Simulation summary

formula	symmetry	case	functional	remark	result	expt.
In₃NP₂	Cmc2₁	-	MACE-MPA-0 (machine-learned potential)	-	average volume per atom 22.3 Å^3/atom	-
CdGa₂O₄	P4̄2m	neutral Cd vacancy, 28-atom cell	vdW-DF-cx	-	net magnetic moment of the simulation cell (spin only) 2 μB; largest local magnetic moment (spin contribution) 0.430 μB	-
NbW3Mo8	Cmmm	-	DFT-HSE06	-	B0 289 GPa	-
Ga₄Al₄PAs₇	R3	Ge incorporated on the Al sublattice (site 2 of 2), 1 in 8	DFT-r2SCAN	-	ΔE_sub 1.48 eV	-
CrTiSiN (112̄0)	R3m	5.8 Å film	DFT-r2SCAN	-	average DOS within approximately ±0.2 eV of the Fermi level 0.512 states/eV per atom; degree of spin polarisation around EF -6.86 %	-
MnFeCoNi	I-4m2	-	MACE-MPA-0 (machine-learned potential)	-	ΔEf 0.00 eV/atom	-
ScSbO₄ (001)	P2₁/c	5.3 Å film	r²SCAN+D3(BJ)	-	electron affinity (EA) 4.39 eV	-
AuCu₇	Fm3̄m	-	DFT-r2SCAN	-	average DOS within approximately ±0.4 eV of the Fermi level 0.302 states/eV per atom	-
MgBeSi₂As₄	I4̄	Sn incorporated on the Si sublattice (site 2 of 2), 1 in 16	CAM-B3LYP	-	calculated largest eigenvalue gap in the neighborhood of the Fermi level 4.467 eV; calculated E_LUMO − E_HOMO 4.467 eV	-
monoclinic wolframite ScNbO₄	-	-	DFT-HSE06	-	calculated largest eigenvalue gap in the neighborhood of the Fermi level 5.215 eV; calculated E_LUMO − E_HOMO 5.215 eV	band gap = 4.8 eV (monoclinic wolframite-type, powder, UV-vis diffuse reflectance)
Mg3Y3AuCu2	P-62m	-	PET-OMAD-S (machine-learned potential)	-	average volume per atom 21.2 Å^3/atom	-
Ca2Cu4AlGe3	P-4m2	neutral Al-on-Cu antisite (site 3 of 3), 30-atom cell	DFT-r2SCAN	doubtful	average DOS within approximately ±0.4 eV of the Fermi level 0.325 states/eV per atom	-
Sn5Ge4Si3	P3m1	-	optB86b-vdW	-	calculated E_LUMO − E_HOMO 0.000 eV	-
Co₂Pt	-	(001) slab, about 11 Å thick, with Fe for the outermost Co	DFT (LDA)	doubtful	degree of spin polarisation around EF -53.90 %	-
Nb₃N	Pnma	-	PET-MAD-S 1.6 (machine-learned potential)	-	average volume per atom 15.2 Å^3/atom	-
CrAl₈	I4/mmm	-	DFT (LDA)	-	net magnetic moment μ 0.24 μ_B/atom	-
NiTeO₄	Imma	-	DFT-HSE06	not the ground state	ΔEf -0.99 eV/atom	-
MgScPtAu	F-43m	Cd substituting for Au, 1 in 16	r²SCAN+D3(BJ)-ATM	-	ΔE_sub 0.91 eV	-
BaPdZnSb₂ (110)	P4/nmm	9.5 Å film	DFT-HSE06	-	work function φ 3.55 eV	-
TiSn₃S₆Se₂	R3̄m	neutral Se-on-Sn antisite defect, 24-atom cell, from the pure elements	PET-OMat-S+D3(BJ) (machine-learned potential)	-	E_f 1.80 eV	-
Be₂Hg₂STe₃	Pmm2	neutral S vacancy, 32-atom cell	DFT-HSE06	-	calculated largest eigenvalue gap in the neighborhood of the Fermi level 0.353 eV; calculated E_LUMO − E_HOMO 0.353 eV; net magnetic moment of the simulation cell (spin only) 0.000 μB; largest local magnetic moment (spin contribution) 0.000 μB	-
wurtzite-derived Zn₂PN₃	-	As incorporated on the P sublattice, 1 in 6	DFT-HSE06	-	ΔE_sub 2.80 eV	-
SrMnNiGe₂ (100)	I4̄m2	8.3 Å film	DFT-HSE06	-	net magnetic moment μ 0.65 μ_B/atom	-
B2 ScRu	Pm3̄m	Mn incorporated on the Sc sublattice, 1 in 16	DFT-r2SCAN	-	average DOS within approximately ±0.4 eV of the Fermi level 0.832 states/eV per atom; degree of spin polarisation around EF 3.08 %; net magnetic moment of the simulation cell (spin only) 3.312 μB; largest local magnetic moment (spin contribution) 3.513 μB	-
Ni2Zn3Ge	Fd-3m	-	DFT (LDA)	doubtful: it includes the strain energy of another functional's geometry	ΔEf -0.26 eV/atom	-
Ag₂SiTe₃ (010)	Cmc2₁	3.8 Å film	HSE12s	-	ionization energy 5.71 eV	-
LaZr₂Sn	Cmcm	-	DFT-PBEsol	-	unit cell dimension a 4.419 Å; b-axis lattice constant 21.97 Å; cell length c 4.390 Å; crystallographic density Dx 6.857 g/cm^3; average distance from each atom to its closest neighbor 3.148 Å; closest atom–atom distance 3.114 Å	-
ThNiPb (110)	F4̄3m	11.6 Å film	HSEsol+SOC	doubtful: it includes the strain energy of another functional's geometry	surface energy σ 1.50 J/m^2	-
BaSrZn₂	P4/mmm	neutral Ba vacancy, 32-atom cell, from the pure elements	DFT-r2SCAN	-	E_f 1.96 eV	-
Ge₃Sn₅	Fmm2	-	SevenNet-l3i5 (machine-learned potential)	-	ΔEf 0.03 eV/atom	-
ZnSb2Te	R3m	I substituting for Te, 1 in 7	HSE06+D3(BJ)	-	calculated largest eigenvalue gap in the neighborhood of the Fermi level 0.309 eV; calculated E_LUMO − E_HOMO 0.000 eV	-
LaPdGa₅	P4/mmm	Ce incorporated on the La sublattice, 1 in 4	DFT-r2SCAN	-	unit cell dimension a 4.427 Å; cell length c 6.997 Å; ⟨d⟩ from the doped site to its 14 NNs 3.116 Å; ΔV/V (per-atom volumes) -1.231 %	-